DFT-HSE06 predicts that ScAl4N5 (space group R3m) has a calculated band gap of 4.5 eV. When Al0.8Sc0.2N (alloy, P63mc) is measured, the band gap is 5.0 eV (film, absorption edge from spectroscopic ellipsometry).
DFT-r2SCAN predicts that a (100) slab of titanium oxysulfate (space group Pnma) has an ionization energy of 8.8 eV.
r2SCAN+rVV10 predicts that w-boron nitride has a volume of 6 Å³ per atom. As measured, BN (F-43m) has a volume of 5.91 Å³/atom (diffraction).
r2SCAN+rVV10 gives a (210) slab of Ti2VW (space group Fm-3m) a surface energy of 2.7 J/m².